First-principles data

Calculations on MgTe (P4<sub>2</sub>/mnm) with LDA+U+SOC yield an average volume per atom of 33.7 A^3/atom. As measured, MgTe (P63mc) has a volume of 33.00 Å³/atom (diffraction).